{"formula": "AlN (aluminium nitride)", "case": "+1.6% (10-10) biaxial strain, out-of-plane dimension fixed", "xc": "HSE", "theoretical minimum direct band gap [eV]": 5.287, "lab value": "unstrained AlN (2H, P63mc): band gap 6.2 eV (300 K)"}
{"formula": "monoclinic ScIn2AlO6", "sg": "Cm, No. 8", "case": "ε_[100] = -0.5%, uniaxial", "xc": "GGA-PBE", "theoretical minimum direct band gap [eV]": 2.125}
{"formula": "cubic perovskite AlLaO3", "case": "ε_[110] = +2%, uniaxial", "xc": "GW (G₀W₀@PBE)", "theoretical minimum direct band gap [eV]": 4.710, "lab value": "unstrained AlLaO3 (rhombohedral perovskite, R-3c): band gap 5.5 eV (single crystal, 300 K, VUV optical absorption)"}
{"formula": "hexagonal WSnS4", "sg": "P-6m2, No. 187", "case": "(0001) plane strained biaxially by +1.2%", "xc": "HSE", "theoretical minimum direct band gap [eV]": 1.498}